Benchmark for C8H10N4Se2 (C2/c)

Volume
- calculated, r2SCAN+rVV10: 10.52 Å³/atom
- measured: 11.21 Å³/atom (293 K, diffraction)